DFT results

[PBEsol+DMFT at 600 K with a fixed double counting, paramagnetic] ScFe6Ga6 (space group Immm), double counting: fixed, kelvin: 600: paramagnetic DMFT band gap = 0.0 eV, mass enhancement m*/m from DFT+DMFT = 3.8, DMFT Sommerfeld coefficient C_el/T per formula unit = 233.3 mJ/(mol K²), largest long-lived local moment along one axis in paramagnetic DMFT = 1.5 μB, max. local √⟨m_z²⟩ (DMFT) = 2.19 μB
[PBEsol+DMFT at 600 K] CsFeMo2O8 (space group P-3m1): magnetic-ion share of the DOS at whichever edge of that gap has the smaller share = 4 %
[r²SCAN] CoB (cobalt monoboride) (space group Cmcm): ρ = 7.60 g/cc, E_hull (compound itself excluded from the hull) = 20 meV per atom, cohesive energy E_c = 5.73 eV per atom, N(E_F) = 0.31 per eV per atom [experimental value: CoB (orthorhombic, Pnma): density = 7.25 g/cm³]
[HSE06] BiTeBr (bismuth tellurobromide) (space group P3m1): computed minimum direct energy gap = 1.66 eV [experimental value: smallest direct gap = 0.5 eV (295 K, absorption edge)]
[r²SCAN] CaRu4B4 (space group P42/n): ρ = 7.30 g/cc, cohesive energy E_c = 6.19 eV per atom, N(E_F) = 0.81 per eV per atom
[r²SCAN] TiOF2 (titanium oxyfluoride) (space group R-3): average volume per atom = 17.5 Å3/atom
[r2SCAN+rVV10] LaCuGa2 (space group Cmcm), non-spin-polarized: E_form = -0.51 eV per atom
[r2SCAN+rVV10] Cr2H(NH2)5 (space group Pm): magnetization M = 0.00 μ_B/atom
[r2SCAN+rVV10] ScO(OH) (scandium oxyhydroxide) (space group Cmc21): ρ = 3.09 g/cc, E_hull (compound itself excluded from the hull) = 15 meV per atom, cohesive energy E_c = 5.91 eV per atom [experimental value: ScO(OH) (orthorhombic, Cmcm): density = 3020 kg/m³]
[r²SCAN] ScHfC2 (space group P4/nmm): E_form = -0.70 eV per atom
[PBE] CsNbF6 (space group P63mc): average volume per atom = 38.2 Å3/atom [experimental value: CsNbF6 (R-3): volume = 18.22 Å³/atom (diffraction)]
[r2SCAN+rVV10] K4HfMn2As4 (space group I-42m): magnetization M = 0.00 μ_B/atom